First-principles data

compound & symmetry & case & method & remark & E_form [eV/atom] & measured \\
\hline
Cs2Tl3Cl5 & C2/m & - & HSE06 & - & -1.5 & - \\
MgPt2Ti2 & P4/mbm, No. 127 & - & PBEsol & - & -0.8 & - \\
AsGa6N2P3 & Cm, No. 8 & - & r2SCAN & - & -0.4 & - \\
RbPO3 & P21/c & - & r2SCAN & - & -2.4 & formation enthalpy = -1237 kJ/mol (298.15 K, National Bureau of Standards evaluation of decomposition pressures) \\
NiAs-type ScTe & - & - & PBEsol & - & -1.2 & - \\
FeSb3Se2Te2Y8 & C2/m, No. 12 & - & r2SCAN & - & -1.3 & - \\
As4Pd2Pt2Zr3 & Fmm2, No. 42 & - & PBEsol & - & -0.8 & - \\
O8Sb2SrZr & Cmmm, No. 65 & - & r²SCAN+rVV10 & - & -2.4 & - \\
Li2SiZn & F-43m, No. 216 & - & SevenNet-l3i5 (machine-learned potential) & - & -0.3 & - \\
ordered CdS0.5Se0.5 & Pmmn, No. 59 & - & MS-PBEl & doubtful: it includes the strain energy of another functional's geometry & -0.4 & - \\
Ru2SbAsS2 & P21 & - & HSE06 & - & -0.6 & - \\
Al2MoN4W & P3m1, No. 156 & - & r²SCAN+SOC & doubtful: it includes the strain energy of another functional's geometry & -0.8 & - \\
AsSc5Se5 & C2/m, No. 12 & - & N12 & doubtful: it includes the strain energy of another functional's geometry & -1.5 & - \\
GaNiYb & Pnma, No. 62 & - & PET-OMat-S (machine-learned potential) & - & -0.7 & - \\
In6LaRh4 & I-42m, No. 121 & - & r2SCAN & - & -0.5 & - \\
AuIn4Ti5 & P4/mmm, No. 123 & - & PET-MAD-S 1.6 (machine-learned potential) & - & -0.2 & - \\
ordered Ta0.25Nb0.75Mo & P2/m, No. 10 & - & SG4 & - & -0.1 & - \\
GeHf2O8Si & I-4m2, No. 119 & - & LDA & - & -3.3 & - \\
Cu4MoPt5 & P4/mmm, No. 123 & - & r²SCAN+D3(BJ)-ATM & - & -0.2 & - \\
Bi5SbSe3Te6 & Cm, No. 8 & nanosheet, 1L nanosheet & r²SCAN+D3(BJ) & - & -0.2 & - \\
Mg2Y6C & C2/m & - & PBEsol & - & -0.2 & - \\
Sc10Sb5As3Se2 & Pm & - & LDA & doubtful: it includes the strain energy of another functional's geometry & -1.3 & - \\
Hf5MnZn5Zr & Imm2, No. 44 & - & HSE06 & doubtful: it includes the strain energy of another functional's geometry & -0.1 & - \\
InGa2Te3 & Cm & sheet, 1 layer & r²SCAN+D3(BJ) & - & -0.4 & - \\
In2NTi6 & P4/mmm, No. 123 & - & rev-vdW-DF2 & doubtful: it includes the strain energy of another functional's geometry & -0.6 & - \\
AlCuNiZr & F-43m, No. 216 & - & r2SCAN & - & -0.5 & - \\
AlCuGa2Sr & I-4m2, No. 119 & - & PBEsol & - & -0.4 & - \\
CaP & P-62m, No. 189 & - & LDA & - & -1.2 & - \\
Cl6NbRb & R-3m, No. 166 & - & PET-MAD-S 1.6 (machine-learned potential) & - & -1.8 & - \\
NbPd2 & I4/mmm, No. 139 & - & LDA & doubtful: it includes the strain energy of another functional's geometry & -0.4 & - \\
Co8NiPt2 & Cm, No. 8 & - & HSE06 & doubtful: it includes the strain energy of another functional's geometry & -0.2 & - \\
HfMgSc2 & R-3m, No. 166 & - & LDA & doubtful: it includes the strain energy of another functional's geometry & 0.0 & - \\